Calculated properties

## fcc palladium, (111)-oriented surface, thickness t = 4.5 Å
RPBE results
electron work function: 4.87 eV
experiment: work function 5.55 eV ((111) face)

## Hf2ZrTiSe8 (space group P-3m1)
rev-vdW-DF2 results
heat of formation: -1.29 eV per atom

## Hf7TiC4N4 (space group Pmm2), hafnium-site tungsten (site 5 of 5), 1/14 substitution
PBE results
DOS within ~0.4 eV of E_F: 0.252 states/eV per atom

## LuScSi2O7 (space group C2), silicon-site gallium, 1/8 substitution
PBE results
total magnetic moment per cell: 0.994 Bohr magnetons
maximum local spin moment: 0.268 Bohr magnetons

## calcite-type GaBO3 (space group R-3c)
HSE06@PBE results
calculated largest gap near E_F: 5.579 eV
calculated HOMO-LUMO energy gap ΔE_HL: 5.579 eV

## In2SbI, Se substituting for I in a sheet, 25% Se
revTPSS results
remark: doubtful: the moment doesn't fit the electron count, so bands are partly filled on this k-mesh
total magnetic moment per cell: 0.556 Bohr magnetons
maximum local spin moment: 0.058 Bohr magnetons

## indium monosulfide (InS) (space group P6_3/mmc), nanosheet, thickness 1 layer
PBE+D3(BJ) results
reciprocal of the direction-averaged inverse hole effective mass: 4.067 m0

## tetragonal molybdenum disilicide
SCAN results
DOS within ~0.4 eV of E_F: 0.094 states/eV per atom